DFT results

| crystal | space group | system | theory | volume [Å³/atom] | measured |
|---|---|---|---|---|---|
| Mg5Sn2O7 | C2/m | - | r²SCAN | 12 | - |
| WSO6 | P4/mmm | - | MACE-MPA-0 (machine-learned potential) | 12 | - |
| Ag2ThN2 | P-3 | at 6 GPa | PET-OMat-S (machine-learned potential) | 15 | - |
| NaBiTi2O6 | C2/m | under biaxial strain of -2% in the (100) plane | GGA-PBE | 15 | - |
| MgCdPb2O4 | P4mm | at 2 GPa | DFT-LDA | 16 | - |
| Mg2Zn2STe3 | Pm | +1.6% biaxial strain in the (001) plane | PET-OMAD-S (machine-learned potential) | 29 | - |
| MgZn5O6 | P3m1 | [1-100] axis strained uniaxially by +3% | PET-MAD-S 1.6 (machine-learned potential) | 12 | - |
| Sc2Ge2Te5 | P-3m1 | under biaxial strain of -2% in the (0001) plane | rVV10 | 29 | - |
| Cr2O3 | R-3c | -2% biaxial strain in the (10-10) plane | GGA-PBEsol | 9 | unstrained Cr2O3 (R-3c): volume 9.64 Å³/atom (diffraction) |
| L10 NiCu | - | - | PET-OMat-S (machine-learned potential) | 11 | - |
| HfZr2WC4 | Cm | [001] axis strained uniaxially by +1% | PET-OMAD-S (machine-learned potential) | 12 | - |
| GaAlP2 | Pmc2_1 | [001] axis strained uniaxially by +2.4% | SevenNet-l3i5 (machine-learned potential) | 21 | - |
| Sr2AlBiO6 | Fm-3m | - | GGA-PBE | 13 | - |
| Bi4PO4Cl | C2/m | - | GGA-PBE | 19 | - |
| FeB-type HfSi | - | - | GGA-PBEsol | 17 | volume 16.97 Å³/atom (diffraction) |
| TiCo6Ge6 | P6/mmm | - | GGA-PBEsol | 13 | - |